r2SCAN run on Ta3Nb2C5 (space group C2/m), +1% uniaxial strain along [010] finished: density of states within about 0.2 eV of the Fermi level = 0.321 states/eV per atom, energy relative to the unstrained cell = 1.756 meV/atom, uniaxial stress, positive in tension = 5.100 GPa
AM05 run on Mn6ZnGeC2 (space group P4/mmm), +1% uniaxial strain along [001] finished: density of states within about 0.2 eV of the Fermi level = 0.769 states/eV per atom, spin polarisation near the Fermi level = -32.26 %, largest spin moment on one atom = 1.859 μB
r2SCAN+rVV10 run on BiGaNi3 (space group P-6m2) finished: density of states within about 0.2 eV of the Fermi level = 0.587 states/eV per atom
PBE run on β-nickel monoaluminide finished: density of states within about 0.2 eV of the Fermi level = 0.425 states/eV per atom, mean Fermi velocity = 7.258 10⁵ m/s, shear modulus (Hill average) = 71.68 GPa, Young's modulus (Hill average) = 187.0 GPa, elastic constant C11 = 204.6 GPa, elastic constant C12 = 136.3 GPa [measured: shear modulus = 71.5 GPa (polycrystal, 295 K), Young's modulus = 206 GPa (B2), C11 = 204.6 GPa (single crystal), C12 = 137 GPa]
PBEsol run on CrMoB8 (space group C2/m), uniaxial ε_[010] = +1.6%, ε⊥ = 0 finished: density of states within about 0.2 eV of the Fermi level = 0.112 states/eV per atom, energy relative to the unstrained cell = 2.842 meV/atom, uniaxial stress, positive in tension = 7.572 GPa
LDA run on In2Pd3 (space group R-3m) finished: density of states within about 0.2 eV of the Fermi level = 0.417 states/eV per atom
revPBE run on Ag (space group Fm-3m) finished: density of states within about 0.2 eV of the Fermi level = 0.280 states/eV per atom, mean Fermi velocity = 13.81 10⁵ m/s, shear modulus (Hill average) = 24.59 GPa, Young's modulus (Hill average) = 66.77 GPa, elastic constant C11 = 95.85 GPa, elastic constant C12 = 69.20 GPa [measured: shear modulus = 29.5 GPa, Young's modulus = 76 GPa (fcc), C11 = 124 GPa (single crystal, 300 K), C12 = 93 GPa (single crystal, 300 K)]
PBEsol run on Ru2TaTi (space group P4/mmm), uniaxially strained by +0.5% along [001] finished: density of states within about 0.2 eV of the Fermi level = 0.776 states/eV per atom, mean Fermi velocity = 3.236 10⁵ m/s, energy relative to the unstrained cell = 0.059 meV/atom, uniaxial stress, positive in tension = 0.732 GPa
PBE run on NiCoRu (space group P3m1), (0001) in-plane biaxial strain of +3%, no out-of-plane cell relaxation finished: density of states within about 0.2 eV of the Fermi level = 1.486 states/eV per atom, mean Fermi velocity = 2.844 10⁵ m/s, spin polarisation near the Fermi level = -18.35 %, largest spin moment on one atom = 1.517 μB
PBE run on YSc (space group P-6m2), +1.5% uniaxial strain along [0001] finished: density of states within about 0.2 eV of the Fermi level = 1.974 states/eV per atom, mean Fermi velocity = 2.480 10⁵ m/s
optB88-vdW run on TiSnS2Te2 (space group Pm), keeping the SnGeS2Te2 lattice finished: density of states within about 0.2 eV of the Fermi level = 0.441 states/eV per atom
r2SCAN run on CrHfN (space group Cmmm) finished: density of states within about 0.2 eV of the Fermi level = 0.624 states/eV per atom, spin polarisation near the Fermi level = 16.32 %, largest spin moment on one atom = 1.942 μB
LDA run on CsCl-type AgMg, uniaxially strained by +3% along [110] finished: density of states within about 0.2 eV of the Fermi level = 0.268 states/eV per atom, mean Fermi velocity = 12.76 10⁵ m/s, energy relative to the unstrained cell = 3.475 meV/atom, uniaxial stress, positive in tension = 2.971 GPa
WC run on VNbN2 (space group Pmm2), ε_biax = -0.8% in the (001) plane finished: density of states within about 0.2 eV of the Fermi level = 0.142 states/eV per atom
PBEsol run on NbZrPb2O6 (space group P4/mmm), 10 GPa finished: density of states within about 0.2 eV of the Fermi level = 0.336 states/eV per atom
r2SCAN run on CrP (space group P63/mmc), on the lattice of CrAs finished: density of states within about 0.2 eV of the Fermi level = 0.411 states/eV per atom, mean Fermi velocity = 3.730 10⁵ m/s, spin polarisation near the Fermi level = 90.89 %, largest spin moment on one atom = 3.271 μB
r2SCAN run on Mn3Fe3Sn2 (space group P-6m2), +1.5% biaxial strain in the (0001) plane finished: density of states within about 0.2 eV of the Fermi level = 0.821 states/eV per atom, spin polarisation near the Fermi level = -44.46 %, largest spin moment on one atom = 3.252 μB
PBEsol run on FeAl (space group Pm-3m) finished: density of states within about 0.2 eV of the Fermi level = 1.071 states/eV per atom, spin polarisation near the Fermi level = -72.64 %, shear modulus (Hill average) = 110.0 GPa, Young's modulus (Hill average) = 276.8 GPa, elastic constant C11 = 281.1 GPa, elastic constant C12 = 145.5 GPa [measured: Young's modulus = 261 GPa (B2)]
r2SCAN run on 1T-nickel ditelluride (space group P-3m1) finished: density of states within about 0.2 eV of the Fermi level = 0.512 states/eV per atom
PBEsol run on ordered W0.5Mo0.5N (space group P-6m2) finished: density of states within about 0.2 eV of the Fermi level = 0.444 states/eV per atom
r2SCAN run on RuBiO3 (space group R3c) finished: density of states within about 0.2 eV of the Fermi level = 0.650 states/eV per atom
rev-vdW-DF2 run on CdGe2SnTe5 (space group P3m1) finished: density of states within about 0.2 eV of the Fermi level = 0.601 states/eV per atom
PBEsol run on PdBi (space group P63/mmc), uniaxially strained by +2.4% along [1-100] finished: density of states within about 0.2 eV of the Fermi level = 0.497 states/eV per atom, mean Fermi velocity = 8.324 10⁵ m/s, energy relative to the unstrained cell = 2.047 meV/atom, uniaxial stress, positive in tension = 1.193 GPa
PBE run on ordered Ta0.25Nb0.75N (space group P-6m2), ε_biax = -0.75% in the (0001) plane finished: density of states within about 0.2 eV of the Fermi level = 0.089 states/eV per atom, energy relative to the unstrained cell = 3.106 meV/atom, mean in-plane stress, positive in tension = -5.784 GPa